| Crystal | Symmetry | System | Functional | Remark | Result | experiment |
|---|---|---|---|---|---|---|
| IrRhZnAl | F-43m | - | HSEsol+SOC | - | incompressibility 239 GPa | - |
| gamma-N4Si3 | Fd-3m | - | DFT-HSE06 | - | calculated lowest direct bandgap 4.847 eV | band gap 5.05 eV |
| ordered Ga0.25Al0.75N | R3m | - | DFT (LDA) | - | calculated lowest direct bandgap 3.171 eV | Ga0.25Al0.75N (alloy, P63mc): band gap 5.2 eV (film, doped, 295 K, photoluminescence) |
| LaCu2Al3 | P6/mmm | - | DFT-r2SCAN | - | atomic volume 18 Å³ per atom | - |
| ordered ZrIn0.5Al0.5 | P4/mmm | - | PET-MAD-S 1.6 (machine-learned potential) | - | G_H 52.08 GPa; VRH-averaged elastic modulus E 131.7 GPa; elastic stiffness c11 157.8 GPa; elastic stiffness c12 68.46 GPa; elastic stiffness c13 57.78 GPa; elastic stiffness c33 155.3 GPa | - |
| Hg5AuCu2 intermetallic | I4/mmm | - | r²SCAN+SOC | - | DOS within ~0.4 eV of E_F 0.312 states/eV per atom | - |
| Sr2Ir2AlSi | P4mm | -3% biaxial strain in the (001) plane | vdW-DF-cx | doubtful: it relaxed to a cell whose proportions differ from the given one's by over 8% | DOS within ~0.2 eV of E_F 0.575 states/eV per atom; ΔE vs. the undeformed cell 24.41 meV/atom; direction-averaged in-plane stress σ_ip (positive for tension) -5.698 GPa | - |
| InGaP2 | R-3m | - | vdW-DF-cx | doubtful: it includes the strain energy of another functional's geometry | ΔE_f -0.1 eV per atom | - |
| lanthanum titanium tantalum oxide LaTi2TaO8 | I-4m2 | - | PET-OMat-S+D3(BJ) (machine-learned potential) | - | lowest Γ-point phonon frequency excluding acoustic modes (imaginary reported as negative) 98.02 cm-1; lattice thermal conductivity (κ_xx + κ_yy + κ_zz)/3 at 300 K 2.877 W/m·K; phonon thermal conductivity perpendicular to the c-axis at 300 K 2.620 W/m·K; phonon thermal conductivity along the c-axis at 300 K 3.389 W/m·K; average lattice thermal conductivity of the isotopically pure crystal at 300 K 2.877 W/m·K | - |
| Ti6FeRuRh4 intermetallic | I4/mmm | - | DFT-PBEsol | - | ΔE_f -0.7 eV per atom | - |
| Ge2NbO8Zr | Immm | at 5 GPa | DFT-PBEsol | without LO-TO splitting | ω_max(Γ) 795 cm-1 | - |
| Cu2GePSr | I4mm | - | SCAN | - | DOS within ~0.2 eV of E_F 0.233 states/eV per atom | - |
| cesium lead chloride CsPbCl3 | Pm-3m | on the lattice of CsYbCl3 | PBEsol+SOC | without LO-TO splitting | ω_max(Γ) 228 cm-1 | - |
| PbSi4C3Ge2 | Cm | - | DFT-r2SCAN | without LO-TO splitting | ω_max(Γ) 829 cm-1 | - |
| Cd2Pb2S3Te | R3m | - | HISS | - | atomic volume 31 Å³ per atom | - |
| ZnPbBi2 | I-42d | on the lattice of ZnSnBi2 | DFT-PBEsol | - | DOS within ~0.2 eV of E_F 0.198 states/eV per atom | - |